Calculated properties

Crystal; Space group; System; experimental value; Method; Remark; Result
Ga2MnPO8; Cmmm, #65; -; -; TM; -; "DOS within ~0.4 eV of EF 0.349 states/eV per atom; spin polarization around the Fermi energy 54.10 %; largest local magnetic moment (spin contribution) 2.484 Bohr magnetons"
SnO2; I-42d; -; "SnO2 (P42/mnm): Poisson's ratio = 0.29 (single crystal, Voigt-Reuss-Hill average of ultrasonic elastic constants); SnO2 (cassiterite, P42/mnm): longitudinal speed of sound = 6.95 km/s, transverse speed of sound = 3.4 km/s (mean value for mineral); SnO2 (rutile, P42/mnm): Debye temperature = 554.8 K (298 K, from elastic constants, Hill average of measured single-crystal constants)"; DFT (PBEsol); -; "stiffness matrix element C33 13.07 GPa; stiffness matrix element C44 4.85 GPa; Poisson's ratio from the Hill-averaged bulk and shear moduli 0.311; polycrystalline longitudinal sound velocity 2.355 km s⁻¹; shear sound speed (polycrystalline) 1.232 km s⁻¹; Debye temperature derived from elastic moduli 146.3 K"
C6H4F4Br2P2; P-1, #2; -; -; HSE06+D3; -; calculated energy band gap 3.69 eV
Ni3O4; Cmmm, #65; biaxial ε∥ = +1.5%, (001) plane; -; PBEsol+DMFT; -; "long-time d-shell moment in the paramagnet (maximum over sites) 1.839 Bohr magnetons; max. instantaneous d moment 1.887 Bohr magnetons"
Mn3Ge; Pm-3m, #221; -; Mn3Ge (D0_19, P63/mmc): ordered moment = 2.4 μB (for Mn, 77 K, composition Mn3.4Ge); TM; -; "DOS within ~0.2 eV of EF 1.027 states/eV per atom; mean Fermi speed 2.088 10⁵ m/s; spin polarization around the Fermi energy 47.73 %; largest local magnetic moment (spin contribution) 1.782 Bohr magnetons"
WRe4Ta2; C2/m, #12; -; -; r2SCAN+SOC; -; formation energy per atom -0.13 eV per atom
CuCoRhTi; F-43m, #216; -; -; DFT (PBEsol); -; formation energy per atom -0.31 eV per atom
Zr3NbFe2; P4/mmm; -; -; HSE06 hybrid DFT; -; mean atomic volume 17.4 Å3/atom
ordered In0.6Al0.4P0.2Sb0.8; C2, #5; -; -; HSE06 hybrid DFT; -; calculated energy band gap 1.10 eV
ordered CdHf0.5Zr0.5N2; Imma, #74; Imma ordering, 46% unlike pairs; -; HSE06 hybrid DFT; doubtful: it includes the strain energy of another functional's geometry; formation energy per atom -0.79 eV per atom
Ba2ZrPbO6; C2/m; -; -; SevenNet-0 (machine-learned potential); -; mean atomic volume 15.9 Å3/atom
Rb2MgZn2S4; C2/m; -; -; DFT (PBEsol); -; average distance from the Mg site to its 10 nearest neighbors 2.917 Å
GeS2; P42/nmc; at 1 GPa; GeS2 (I-42d) at ambient pressure: volume = 22.88 Å³/atom (diffraction); HSE06+D3; -; mean atomic volume 21.9 Å3/atom
double perovskite NbLa2LiO6; -; biaxial ε∥ = -1.2%, (001) plane; -; DFT (PBEsol); -; mean atomic volume 12.5 Å3/atom
IrBaO2; Cmcm, #63; -; -; HSE06 hybrid DFT; -; mean atomic volume 17.2 Å3/atom
AlRe2V3; P4/mmm, #123; -; -; r2SCAN meta-GGA; -; formation energy per atom -0.37 eV per atom